Calculated properties

## V8N (P42/mnm), (210) surface
DFT (r2SCAN) results
γ_surf: 2.89 J/m²

## IrRb2N2 (P-3m1)
DFT (r2SCAN) results
formation energy: -0.10 eV per atom

## 2H delafossite silver cobalt oxide
r²SCAN, Reuss's bound at 300 K results
bulk modulus in the Reuss approximation at T = 300 K from the r2SCAN meta-GGA: 178.2 GPa

## zinc-blende thallium phosphide, temperature: 300, mass of: P, mass: 74.9
Boltzmann equation in r²SCAN, with P's mass set to 74.9 results
average phonon linewidth-to-frequency ratio at 300 K from the r2SCAN Boltzmann transport equation with the mass of one element modified: 0.50 %
share of κ_lat due to interband phonon tunnelling at 300 K (r2SCAN, Boltzmann equation, mass substitution on one element): 1.00 %
four-phonon scattering fraction for heat-carrying modes at 300 K from the Boltzmann transport equation with r2SCAN and an altered atomic mass for one element: 46.0 %
mean free path above which phonons carry half of the heat at 300 K (Boltzmann transport equation, r²SCAN, altered mass for one element): 273.3 nm

## Al6MgO10 (Cm)
r²SCAN0, of the electrons alone, at long wavelengths results
birefringence: 0.005
refractive index: 1.678
experiment: Al6MgO10 (spinel, Fd-3m): refractive index 1.7266 (at 589 nm, synthetic)

## Al2Ag3Na (P6/mmm), (11-21)-oriented surface
DFT (r2SCAN) results
γ_surf: 0.91 J/m²

## BaBS3 (P2_1/c), temperature: 300
DFT (r2SCAN) results
largest principal value of the r2SCAN BTE lattice thermal conductivity tensor at 300 K: 1.62 W/(m·K)
average lattice thermal conductivity κL at 300 K without isotope scattering (Boltzmann transport equation, r2SCAN): 0.99 W/(m·K)
4ph scattering rate Γ_4ph normalised by the total rate for heat-carrying modes at 300 K (BTE with r2SCAN force constants): 14.8 %
phonon MFP at 50% of cumulative κL at 300 K from the Boltzmann transport equation with r2SCAN: 14.5 nm
phononic thermal conductivity κph parallel to the crystallographic a axis at 300 K from the BTE at the r2SCAN level: 1.04 W/(m·K)
κph(300 K) parallel to b from the Peierls–Boltzmann equation at the r²SCAN level: 0.81 W/(m·K)

## GaAuTeS (Cc), (010)-oriented surface
r²SCAN+rVV10 results
VBM depth below vacuum: 5.91 eV

## BiS2 (C2/m)
HSE06, with r²SCAN's spin-orbit correction results
calculated band gap energy Eg of the photodiode material: 1.28 eV

## CuCdGaS3 (Cc), temperature: 300
Boltzmann equation in r²SCAN+rVV10 results
direction-averaged lattice contribution to the thermal conductivity at 300 K from Boltzmann transport theory at the r2SCAN level: 4.74 W/(m·K)
lattice contribution to the thermal conductivity along the least conducting axis at 300 K, calculated by solving the BTE with the r²SCAN functional: 4.34 W/(m·K)
lattice thermal conductivity anisotropy ratio κ_max/κ_min at 300 K (BTE, r2SCAN): 1.24
average phonon linewidth-to-frequency ratio at 300 K from the Boltzmann transport equation with r2SCAN: 2.30 %
fractional contribution of intermode tunnelling to κph at T = 300 K from the phonon Boltzmann equation in r2SCAN: 3.00 %

## Ba3B2N4 (barium nitridoborate) (P2_12_12_1)
hybrid DFT (HSE06) results
calculated direct band gap: 3.75 eV

## chalcopyrite LiInSe2 (I-42d)
r²SCAN+rVV10 results
total magnetic moment per atom: 0.00 Bohr magnetons per atom

## Ce2OS2 (P2_1/c)
DFT (r2SCAN) results
total magnetic moment per atom: 0.40 Bohr magnetons per atom

## Al5Sr2Li5 (P-6m2)
r²SCAN+rVV10 results
atomic volume: 21.7 Å3/atom

## Tc2Si (I4/mmm)
linear response in r²SCAN results
electron-phonon coupling strength: 0.44

## Cs2AgYBr6 (Fm-3m)
hybrid DFT (HSE06) results
atomic volume: 36.6 Å3/atom

## PbTiS2 (R-3m)
Meep, on r²SCAN+rVV10 results
wire-grid polarisation extinction ratio for 365 nm light: 16.0 dB
wire-grid transmission for the passed polarisation at 365 nm: 66 %

## Cr3RbS5 (C2/m)
DFT (r2SCAN) results
calculated energy gap: 1.34 eV

## KFeO2 (I-42d)
Meep, on r²SCAN with the gap of HSE06 results
wire-grid polarisation extinction ratio for 248 nm light: 14.2 dB
wire-grid transmission for the passed polarisation at 248 nm: 62 %

## FeLaSi (P4/nmm)
DFT (r2SCAN) results
atomic volume: 20.6 Å3/atom

## AlTa6C4 (Cmcm)
DFT (r2SCAN) results
ρ: 13.71 g cm⁻³
energy above the convex hull of competing phases: 68 meV/atom
cohesive energy of the solid: 8.05 eV per atom
DOS at the Fermi level: 0.36 per eV per atom

## scheelite-type silver perrhenate, (213)-oriented surface
DFT (r2SCAN) results
γ_surf: 0.27 J/m²

## Ba5As3 (P6_3/mcm)
DFT (r2SCAN) results
remark: the magnetic order is undecided
total magnetic moment per atom: 0.12 Bohr magnetons per atom

## In5AuSe4S4 (Cmm2)
r²SCAN+rVV10 results
atomic volume: 26.5 Å3/atom

## Sc5O6 (C2/m)
DFT (r2SCAN) results
formation energy: -3.43 eV per atom

## Al4SrLi8 (I4/mmm), (111)-oriented surface
DFT (r2SCAN) results
γ_surf: 0.68 J/m²

## chalcopyrite magnesium silicon arsenide
AMSET without the carriers' screening of phonons (r²SCAN's bands fitted to HSE06's, with spin-orbit coupling) results
AMSET hole drift mobility at T = 600 K: 65 cm2/V·s
peak thermoelectric power factor (PF) for holes calculated with AMSET at 600 K: 18.7 μW/(cm K²)
Seebeck coefficient calculated with AMSET at 600 K and a hole concentration of 10¹⁹ cm⁻³: 329 μV/K
maximum p-type thermoelectric figure of merit at 600 K (assumed κL): 0.54
AMSET hole mobility along the second-best axis at 600 K: 53 cm2/V·s
polar optical phonon scattering rate of holes in the pure crystal at 600 K: 47.4 per ps

## chalcopyrite SnMgP2
DFT (r2SCAN) results
atomic volume: 25.0 Å3/atom

## LiZn3Ga (Cmcm), (011) surface
DFT (r2SCAN) results
γ_surf: 0.65 J/m²

## monoclinic hafnium oxide (P2_1/c)
PBE0, of the electrons alone, at long wavelengths results
birefringence: 0.074
refractive index: 2.061
experiment: HfO2 (monoclinic, P21/c): refractive index 2.01 (film, at 550 nm, spectroscopic ellipsometry)

## Cu4MgNd (F-43m)
DFT (r2SCAN) results
bulk modulus K: 95 GPa

## ScHf (P-6m2), (10-10) surface
DFT (r2SCAN) results
γ_surf: 1.65 J/m²